DFT results

Calculations on orthorhombic PbSi3 (space group No. 42) (at the lattice parameters of SnSi3) with r2SCAN yield a mean distance to the nearest neighbour of 2.399 Å and a mean distance from the Pb site to its 4 nearest neighbours of 2.621 Å.
Calculations on trigonal CN2Ta6 (space group No. 149) with HSE12 yield a lowest optical phonon at the zone centre (negative if imaginary) of 129.4 cm⁻¹.
Experimentally, ISbSe (Pnma) has a band gap of 1.7 eV (powder, diffuse reflectance). Calculations on trigonal ISbSe (space group No. 156) with PBE0 yield a calculated band gap of 2.12 eV.
With HSE06, we obtain for rhombohedral IrLu2Ni3 (space group No. 166) a lowest optical phonon at the zone centre (negative if imaginary) of 84.54 cm⁻¹.
Calculations on hexagonal KSiTl (space group No. 187) with r2SCAN yield a density of 4.678 g/cm³, a mean distance to the nearest neighbour of 2.996 Å, a lattice constant a of 4.517 Å, a lattice constant c of 5.456 Å and a mean distance from the Tl site to its 3 nearest neighbours of 2.608 Å.
Calculations on rhombohedral ILiMgTe (space group No. 160) with LDA yield an elastic Debye temperature of 153.2 K.
With PBEsol, we obtain for tetragonal Al2CaZn2 (space group No. 129) a phonon-limited resistivity at 300 K of 11.2 μΩ cm.
Experimentally, unstrained CSi (8-layer polytype, P63mc) has a volume of 10.34 Å³/atom (diffraction). With GFN1-xTB (tight binding), we obtain for 8H-CSi (under uniaxial strain of -3% in the [1-100] direction) a volume of 11.1 Å³/atom.
Calculations on tetragonal AgCuPt (space group No. 107) with PBEsol yield an elastic constant C33 of 199.0 GPa, an elastic constant C44 of 86.38 GPa, a Drude plasma energy (mean over directions) of 6.994 eV, a Drude plasma energy (in the basal plane) of 7.377 eV, a Drude plasma energy (along c) of 6.156 eV and a resistivity times mean free path, ρλ (mean over directions) of 8.500 10⁻¹⁶ Ω m².
Calculations on triclinic In2O3S3Si2 (space group No. 1) (under uniaxial strain of +1% in the [001] direction) with PET-MAD-S 1.6 (machine-learned potential) yield a lowest optical phonon at the zone centre (negative if imaginary) of 59.82 cm⁻¹.
With PET-MAD-S 1.6 (machine-learned potential), we obtain for rhombohedral MoTa2W4 (space group No. 166) a volume of 16.4 Å³/atom.
Calculations on monoclinic AsPS4Sc6 (space group No. 12) with PET-MAD-S 1.6 (machine-learned potential) (remark: without LO-TO splitting) yield a highest zone-center phonon frequency of 334 cm-1.
With WC, we obtain for B2NP (space group P3m1) (remark: doubtful: the gap is so narrow that the bands may be inverted) a hole mass (harmonic mean over directions) of 0.320 m_e.
With r2SCAN, we obtain for orthorhombic As4GaIn4P (space group No. 44) (under uniaxial strain of -1.6% in the [010] direction) an energy relative to the unstrained cell of 1.916 meV/atom and a uniaxial stress, positive in tension of -1.446 GPa.
Calculations on TaNb2Mn3Co3Ga3 (space group Imm2) with PBEsol yield a density of states within about 0.4 eV of the Fermi level of 0.564 states/eV per atom, a shear modulus (Hill average) of 110.1 GPa, a Young's modulus (Hill average) of 284.7 GPa, a highest zone-centre vibration of the computed cell of 288.9 cm⁻¹, an energy of mixing from TaMnCoGa and NbMnCoGa in the F-43m structure of -0.223 meV/atom and a Poisson's ratio (Hill average) of 0.293.
Calculations on tetragonal O4SnTi (space group No. 109) with HSE06 yield an energy of mixing from TiO2 and SnO2 in the P42/mnm structure of 42.40 meV/atom.
Calculations on orthorhombic AsIrTe (space group No. 31) (-2% (100) biaxial strain) with SCAN+rVV10 yield an energy relative to the unstrained cell of 16.83 meV/atom and a mean in-plane stress, positive in tension of -6.935 GPa.
Calculations on tetragonal Be2P2Sr (space group No. 139) with r2SCAN yield a mean electron effective mass of 0.60 m_e.
Calculations on monoclinic AlCu2InO4 (space group No. 12) with r2SCAN yield a mean electron effective mass of 0.53 m_e.
Calculations on hexagonal Mo3N5Ta2 (space group No. 187) with AM05 yield a density of states within about 0.2 eV of the Fermi level of 0.409 states/eV per atom.
With PET-MAD-S 1.6 (machine-learned potential), we obtain for Ag2AlAsS4 (space group P1) (+1.6% biaxial strain in the (001) plane) an energy relative to the unstrained cell of 1.462 meV/atom and a mean in-plane stress, positive in tension of 0.558 GPa.
With HSE06, we obtain for AgIn2NiBi2 (space group F222) a volume of 22.6 Å³/atom.
With LDA, we obtain for BaSrPdAg (space group Amm2) a volume of 28.5 Å³/atom.
Calculations on orthorhombic AsGa3P2 (space group No. 21) with r2SCAN yield a formation energy of -0.50 eV/atom.